- CsAsF4 (cesium tetrafluoroarsenate(III)) in P21: DFT (r2SCAN) atomic volume 20.9 A^3/atom [lab value: volume = 21.10 Å³/atom (diffraction)]
- ScSbO3 in R3m: DFT (r2SCAN) shear modulus of elasticity 36 GPa, elastic modulus 95 GPa